Computed values

ordered InSe₀.₅S₀.₅ [P3̄m1, trigonal] (biaxially strained by +0.5% in the (0001) plane) was studied in PBE+D3(BJ), where its lattice parameter a equals 3.965 angstrom, its length of lattice vector c equals 16.34 angstrom, its density equals 5.087 g/cm3, its mean nearest-neighbour (NN) spacing equals 2.596 angstrom, its minimum distance from S to its nearest neighbors equals 2.550 angstrom and its distance from S to its farthest first-shell neighbor equals 2.550 angstrom.
Within AM05, ordered Hg₀.₅Zn₀.₅Te [R3m, rhombohedral] is found to have a lowest q = 0 optical phonon frequency ν_opt (minus sign if imaginary) of 33.65 cm^-1.
Within r²SCAN, MoCrN₂ [P3̄m1, trigonal] (under 4 GPa) (remark: doubtful) is found to have a V/N of 8.9 Å3/atom.
Within GGA-PBE, HfZrO4 [P21/c] is found to have a ΔE relative to R3̄m of -44.79 meV/atom.
Within GGA-PBE, Cr₆LuGe₆ [P6/mmm, hexagonal] is found to have a lattice parameter a of 5.086 angstrom and a length of lattice vector c of 8.293 angstrom. In the lab, it shows a = 5.151, c = 8.265 Å (single crystal, 295 K, single-crystal X-ray diffraction).
B1 lithium chloride was studied in MACE-MPA-0 (machine-learned potential), where its V/N equals 17.4 Å3/atom. Measurements on it find a volume of 17.00 Å³/atom (diffraction).
antiperovskite RhFe₃N (biaxially strained by -1% in the (001) plane) was studied in LDA (VWN), where its DOS near EF (about ±0.2 eV) equals 1.156 states/eV per atom, its spin polarization around the Fermi energy equals -16.68 % and its largest on-site spin moment equals 2.387 Bohr magnetons.
Within GGA-PBE, MoIrO₄ [Cmmm, orthorhombic] (under 5 GPa) (remark: not the ground state) is found to have a V/N of 11.0 Å3/atom.
Within r²SCAN, barium indium oxide (Ba₂In₂O₅) [Ima2, orthorhombic] (remark: doubtful) is found to have a directionally averaged hole effective mass (harmonic mean) of 0.718 mₑ.
Within revPBE, dhcp aluminium (biaxially strained by +2% in the (0001) plane) is found to have a DOS near EF (about ±0.2 eV) of 0.427 states/eV per atom and an average electron speed at the Fermi level of 12.73 10⁵ m/s.
Within PBE+D3(BJ), B₂NP [P3m1, trigonal] (under 1.5 GPa) is found to have a V/N of 9.5 Å3/atom.
Within r²SCAN, chalcopyrite zinc germanium diarsenide is found to have a V/N of 22.6 Å3/atom. In the lab, it shows a volume of 22.40 Å³/atom (diffraction).
Within LDA (VWN), Cd₃Na [Pm3̄m, cubic] (remark: doubtful) is found to have an average electron speed at the Fermi level of 11.49 10⁵ m/s.
cristobalite-type aluminum orthophosphate [I4̄, tetragonal] was studied in PET-MAD-S 1.6 (machine-learned potential), where its bulk modulus K equals 29 GPa. Experimentally, AlPO4 (berlinite, P3121) has a bulk modulus of 36 GPa (single crystal, isothermal, K' assumed 4, diamond anvil cell XRD).
CrF3 [R-3c] (spins alternating (10-10) planes) was studied in GGA-PBEsol, where its largest on-site spin moment equals 2.660 Bohr magnetons and its E − E(FM start) equals -5.24 meV per Cr atom. Measurements on CrF3 (R-3c) find an ordered moment of 3 μB (for Cr, 4.2 K).
Within rigid-ion Morse (force field), monoclinic Gd2O3 [C2/m] is found to have a V/N of 14.8 Å3/atom. As measured, Gd2O3 (Ia-3) has a volume of 15.70 Å³/atom (diffraction).
marcasite-type iron diselenide [Pnnm, orthorhombic] (uniaxially strained by +3% along [001], zero transverse strain) was studied in GGA-PBE (remark: doubtful; without LO-TO splitting), where its ω_max(Γ) equals 294 cm^-1.
Within SCAN, CoPtO₂ [R3̄m, rhombohedral] (remark: doubtful) is found to have a DOS near EF (about ±0.2 eV) of 0.137 states/eV per atom.
Within GGA-PBEsol, In₂ScBN₄ [P3m1, trigonal] is found to have a lowest q = 0 optical phonon frequency ν_opt (minus sign if imaginary) of -332.6 cm^-1.
Y₂InScO₆ [R3, rhombohedral] was studied in GGA-PBE (remark: doubtful), where its directionally averaged hole effective mass (harmonic mean) equals 2.992 mₑ.
Within r²SCAN, Fe9Pt2Co [P4/mmm] is found to have a net spin moment of 2.38 μB/atom.
Within HSE, InCrO3 [Pnma] (remark: not the ground state) is found to have a net spin moment of 0.60 μB/atom.
Within GW (G0W0@PBE), VGaS₄ [Cmcm, orthorhombic] (biaxially strained by +1.6% in the (001) plane) is found to have a computed band gap Eg of 1.21 eV.
Mg3ZnO4 [Pm-3m] (+2% biaxial strain in the (001) plane, other dimensions held) was studied in GGA-PBE (remark: without LO-TO splitting), where its ω_max(Γ) equals 498 cm^-1.
Within GGA-PBE, Pd₃Cu₃Sb₂ [I4̄m2, tetragonal] (lattice parameters set to Pt₃Pd₃Sb₂ values) is found to have a DOS near EF (about ±0.2 eV) of 0.573 states/eV per atom.
Within r²SCAN, Ga2Al2AsSb3 [Pm] is found to have a directionally averaged hole effective mass (harmonic mean) of 0.137 mₑ.
ordered Sn₀.₃₇₅Ge₀.₆₂₅ [P3m1, trigonal] ((0001) biaxial strain, ε∥ = +1%, ε⊥ = 0) was studied in PET-OMat-S (machine-learned potential), where its strain-induced change in total energy equals 2.070 meV/atom and its mean biaxial stress (tension positive) equals 1.134 GPa.
Within MS2, VIn₂PO₈ [Amm2, orthorhombic] (biaxially strained by +3.6% in the (001) plane) is found to have a directionally averaged hole effective mass (harmonic mean) of 1.619 mₑ.
Within GGA-PBE, Zn₂Mg₅O₇ [C2/m, monoclinic] (biaxially strained by +1.5% in the (100) plane) is found to have a V/N of 10.0 Å3/atom.
ordered Ge₀.₅Si₂.₅C [Pmm2, orthorhombic] was studied in GGA-PBE, where its V/N equals 15.2 Å3/atom.
ordered W₀.₅Mo₀.₅O₃ [P4mm, tetragonal] (biaxially strained by -0.5% in the (001) plane) was studied in PBEsol0, where its computed minimum direct band gap equals 1.872 eV.
ZrZnH₆ [R3̄m, rhombohedral] was studied in PET-OMAD-S (machine-learned potential), where its ΔHf equals -0.06 eV atom⁻¹.